tetragonal MnAlSi in I4/mmm, #139 by HSE06 hybrid DFT → volume 13.2 Å³/atom
tetragonal BaPtSi3 in I4mm, #107 by optPBE-vdW → volume 20.3 Å³/atom
zinc-blende gallium nitride in F-43m, #216 by Stillinger-Weber (force field) → volume 11.5 Å³/atom; vs experimental value: GaN (P63mc): volume = 11.52 Å³/atom (diffraction)
monoclinic Cs2NaInCl4 in P2/m, #10 by SevenNet-l3i5 (machine-learned potential) → volume 36.0 Å³/atom
tetragonal potassium sulfide in P42/mnm, #136 by MACE-MPA-0+D3(BJ) (machine-learned potential) → volume 39.5 Å³/atom; vs experimental value: K2S (Fm-3m): volume = 33.65 Å³/atom (diffraction)
TaNb3Sn2 in Amm2 by r2SCAN meta-GGA → volume 19.1 Å³/atom
tetragonal Mg2Sc2Au2AgZn in P-4m2, #115 by HSE06 hybrid DFT → volume 18.5 Å³/atom
orthorhombic GeSiO4 in Cmmm, #65 by GAM → volume 8.9 Å³/atom
Si5C in P3m1, at 2 GPa by r2SCAN meta-GGA → volume 16.5 Å³/atom
cubic Fr2YInI6 in Fm-3m, #225 by HSE06 hybrid DFT → volume 51.7 Å³/atom
tetragonal RbKCa2P2 in P4mm, #99 by PET-OMat-S (machine-learned potential) → volume 32.6 Å³/atom
Sc8Zr2ZnHg in I4/mmm, -2% uniaxial strain along [110] by PET-OMAD-S (machine-learned potential) → volume 21.9 Å³/atom
orthorhombic K2BaCdBiSb in I212121, #24 by r2SCAN meta-GGA → volume 40.5 Å³/atom
orthorhombic PH2F3 in Cmcm, #63, at a pressure of 1 GPa by optB88-vdW → volume 10.4 Å³/atom
orthorhombic PtAuIn in Imma, #74 by BLYP → volume 23.3 Å³/atom
tetragonal Mg2GeSiAs4 in I-4, #82 by GGA-PBEsol → volume 23.9 Å³/atom
tetragonal CdZnSn2As4 in I-4, #82, at a pressure of 3 GPa by GGA-PBEsol → volume 25.2 Å³/atom
monoclinic Hg2Cd2Se3Te in Pm, #6 by AM05 → volume 30.6 Å³/atom
monoclinic Ga4TeSeS2 in Cm, #8 by rVV10 → volume 26.0 Å³/atom
rhombohedral SrAu2Al in R-3m, #166 by r2SCAN meta-GGA → volume 23.8 Å³/atom
monoclinic KRbAuBr3I in Pm, #6 by r2SCAN meta-GGA → volume 37.9 Å³/atom
wurtzite gallium phosphide in P63mc, #186, under biaxial strain of +3% in the (11-20) plane by DFT-LDA → volume 20.9 Å³/atom; vs experimental value: unstrained GaP (F-43m): volume = 20.24 Å³/atom (diffraction)
tetragonal Ga6AlN7 in I-4m2, #119 by GGA-PBEsol → volume 11.2 Å³/atom
tetragonal La2TiNbGe2 in P-4m2, #115 by TM (remark: doubtful: the cell isn't fully relaxed) → volume 23.0 Å³/atom